{"formula": "rhombohedral HgPb3Se2Te2", "sg": "No. 160", "xc": "OFR2", "cell volume per atom [A^3/atom]": 29.5}
{"formula": "cubic HfIn3N4", "sg": "No. 221", "case": "+1.6% (110) biaxial strain", "xc": "rVV10", "cell volume per atom [A^3/atom]": 13.6}
{"formula": "FeRh2In", "sg": "Fm-3m", "xc": "hybrid DFT (HSE06)", "cell volume per atom [A^3/atom]": 15.0}
{"formula": "cubic GaGePt", "sg": "No. 216", "xc": "MS-PBEl", "cell volume per atom [A^3/atom]": 17.5}
{"formula": "rhombohedral Al2N", "sg": "No. 166", "xc": "SCAN+rVV10", "cell volume per atom [A^3/atom]": 10.8}
{"formula": "trigonal BaMgO2", "sg": "No. 152", "xc": "DFT-PBEsol", "cell volume per atom [A^3/atom]": 16.7}
{"formula": "orthorhombic Ge3S2Se", "sg": "No. 71", "xc": "PET-MAD-S 1.6 (machine-learned potential)", "cell volume per atom [A^3/atom]": 20.8}
{"formula": "InGa2BSb4", "sg": "R3m", "xc": "hybrid DFT (HSE06)", "cell volume per atom [A^3/atom]": 27.5}
{"formula": "BaZn2SiGe", "sg": "Imm2", "xc": "MS2", "cell volume per atom [A^3/atom]": 20.8}
{"formula": "orthorhombic Br3CsPb", "sg": "No. 63", "case": "+2.4% (010) biaxial strain", "xc": "DFT-PBEsol", "cell volume per atom [A^3/atom]": 37.3, "measured": "unstrained Br3CsPb (Pnma): volume 39.83 Å³/atom (diffraction)"}
{"formula": "Pd3PtGe4", "sg": "Pm", "xc": "DFT (r2SCAN)", "cell volume per atom [A^3/atom]": 16.2}
{"formula": "NbTaSi2C4", "sg": "P3m1", "case": "-0.8% uniaxial strain along [11-20]", "xc": "hybrid DFT (HSE06)", "cell volume per atom [A^3/atom]": 12.2}
{"formula": "monoclinic C3CdLi2Ti6", "sg": "No. 8", "xc": "PET-OMat-S (machine-learned potential)", "cell volume per atom [A^3/atom]": 15.0}
{"formula": "trigonal Al2AsSb", "sg": "No. 156", "xc": "DFT-PBEsol", "cell volume per atom [A^3/atom]": 26.0}
{"formula": "orthorhombic Ru5Ti", "sg": "No. 65", "xc": "MACE-MPA-0 (machine-learned potential)", "cell volume per atom [A^3/atom]": 14.3}
{"formula": "hexagonal O2RbSc", "sg": "No. 194", "case": "uniaxial [1-100] strain of -2%", "xc": "DFT-PBEsol", "cell volume per atom [A^3/atom]": 14.2, "measured": "unstrained O2RbSc (P63/mmc): volume 14.63 Å³/atom (diffraction)"}
{"formula": "tetragonal CaH4NaRb", "sg": "No. 107", "xc": "DFT-PBEsol", "cell volume per atom [A^3/atom]": 18.4}
{"formula": "trigonal Cs2H6Sn", "sg": "No. 164", "xc": "OFR2", "cell volume per atom [A^3/atom]": 17.4}
{"formula": "CrB-type BNb", "sg": "No. 63", "case": "-1.6% (001) biaxial strain", "xc": "AM05", "cell volume per atom [A^3/atom]": 10.9, "measured": "unstrained BNb (Cmcm): volume 11.39 Å³/atom (diffraction)"}
{"formula": "orthorhombic Al2In2Sb5Tl", "sg": "No. 44", "xc": "rMS-RPBEl", "cell volume per atom [A^3/atom]": 33.7}
{"formula": "tetragonal Mn2PtW", "sg": "No. 123", "xc": "DFT-PBEsol", "cell volume per atom [A^3/atom]": 12.9}
{"formula": "hexagonal AsTi", "sg": "No. 187", "case": "-1% (0001) biaxial strain", "xc": "hybrid DFT (HSE06)", "cell volume per atom [A^3/atom]": 17.1}
{"formula": "tetragonal F4MgTl2", "sg": "No. 139", "xc": "DFT-PBEsol", "cell volume per atom [A^3/atom]": 16.1}
{"formula": "orthorhombic As3Ga2In2Sb", "sg": "No. 35", "xc": "DFT (r2SCAN)", "cell volume per atom [A^3/atom]": 27.1}